Crystal, Symmetry, Case, Functional, Remark, Result, experiment
Ga2Al3P3N2, R3m, -, SevenNet-l3i5 (machine-learned potential), -, bulk modulus B_0 92 GPa, -
KGeP, P63mc, -, TASK, -, m_e* 0.33 m_0, -
AgCo2Al3, P4/mmm, -, DFT-r2SCAN, without LO-TO splitting, top zone-centre optical mode 383 cm-1, -
Lu2NS, R3m, -, BEEF-vdW, -, average volume per atom 16.8 Å³/atom, -
CsCa2TaO5, Immm, -, vdW-DF3-opt2, -, theoretical bandgap 3.19 eV, -
Mo2RuRh3Si2, I4mm, uniaxial [110] strain of -1.6%, DFT-HSE06, -, density of states N(E) averaged over approximately E_F ± 0.2 eV 0.298 states/eV per atom, -
Pb2MgSnTe4, R3m, +2% (11-20) biaxial strain, sX-LDA, -, theoretical lowest direct bandgap 0.911 eV, -
TiAgZnGa, Pmmm, -, PET-OMat-S (machine-learned potential), -, Voigt–Reuss–Hill shear modulus 34.06 GPa; VRH Young's modulus 91.78 GPa; ν (Hill average) 0.347; polycrystalline longitudinal sound velocity 4.417 km s⁻¹; transverse wave speed c_T in a polycrystalline solid 2.137 km s⁻¹; Debye characteristic temperature from elastic data 282.7 K, -
CdPb3Sn2S6, Pm, at 1.5 GPa, DFT-PBEsol, without LO-TO splitting, top zone-centre optical mode 251 cm-1, -
Ta2Ti2GeSi, P4mm, -, DFT-HSE06, -, density of states N(E) averaged over approximately E_F ± 0.2 eV 0.413 states/eV per atom, -
B3N2Sb, P3m1, -, BEEF-vdW, -, theoretical bandgap 0.00 eV, -
Cs4TeSeS4, Cm, -, SevenNet-l3i5 (machine-learned potential), without LO-TO splitting, top zone-centre optical mode 351 cm-1, -
TiTaCo2Si2, Amm2, -2.4% (010) biaxial strain, MS1, -, average volume per atom 12.8 Å³/atom, -
Ag2TeBr6, R-3, -, rVV10, without LO-TO splitting, top zone-centre optical mode 167 cm-1, -
L12 CrPt3, Pm-3m, -, DFT-HSE06, -, average volume per atom 14.8 Å³/atom, volume = 14.52 Å³/atom (diffraction)
Hf2ZrInC, P4/mmm, -, PET-OMat-S (machine-learned potential), without LO-TO splitting, top zone-centre optical mode 568 cm-1, -
Sc5TiW2Zn4, I4mm, -, DFT-PBEsol, -, bulk modulus B_0 98 GPa, -
Cd4Zn2SeS3Te2, C2, -, MACE-MPA-0 (machine-learned potential), -, ΔH_f -0.58 eV atom⁻¹, -
Ni3Co4Ge2, P-3m1, -, DFT-PBEsol, -, density of states N(E) averaged over approximately E_F ± 0.2 eV 1.146 states/eV per atom; degree of spin polarisation around E_F -53.06 %; Voigt–Reuss–Hill shear modulus 47.77 GPa; VRH Young's modulus 133.4 GPa; elastic stiffness coefficient c11 359.3 GPa; elastic stiffness coefficient c12 172.2 GPa, -
Ti2VC, P63/mmc, -, vdW-DF-cx, -, average volume per atom 13.0 Å³/atom, -
BaSn2S3, I4/mmm, -, MS2, -, theoretical bandgap 0.46 eV, -
LiPd5As, P4/mmm, -, DFT-r2SCAN, without LO-TO splitting, top zone-centre optical mode 323 cm-1, -
HfTaAl2, Cmmm, -, SCAN, -, density of states N(E) averaged over approximately E_F ± 0.2 eV 0.514 states/eV per atom; avg. Fermi velocity v_F 5.396 10⁵ m/s, -
SbSeCl, C2/m, +1% (100) biaxial strain, HSE06+D3, -, cell parameter a 12.70 Å; cell parameter along the b axis 3.982 Å; cell length c 8.697 Å; ρ_calc 4.576 g/cm3; average nearest-neighbour interatomic distance 2.664 Å; shortest center-to-vertex distance in the Se coordination polyhedron 2.598 Å, -
Mg3HfZr5, Cm, -, DFT-PBEsol, -, average volume per atom 22.6 Å³/atom, -
Mg2HfZrN4, P2/m, -, AM05, doubtful, m_e* 0.34 m_0, -
Si, Ia-3, +1% biaxial strain in the (111) plane, HSEsol, -, average volume per atom 18.1 Å³/atom, unstrained Si (Ia-3): volume = 18.26 Å³/atom (diffraction)
MgCdSSe, Pmm2, at 1.5 gigapascals, DFT-PBEsol, -, theoretical lowest direct bandgap 1.657 eV, -
BaCaCdAs2, Cmc21, -, DFT-r2SCAN, -, ΔH_f -1.19 eV atom⁻¹, -
NbVF6, I4/mmm, -, LDA+U, -, density of states N(E) averaged over approximately E_F ± 0.4 eV 0.555 states/eV per atom; maximum atom-resolved spin moment 2.502 μ_B, -
SrAu2MgGe, Imm2, -, PET-MAD-S 1.6 (machine-learned potential), without LO-TO splitting, top zone-centre optical mode 248 cm-1, -
NaBiHf2O6, Imm2, uniaxial [001] strain of +2%, MACE-MPA-0 (machine-learned potential), -, energy relative to the unstrained structure 2.660 meV/atom; σ_uniaxial (tensile > 0) 3.136 GPa, -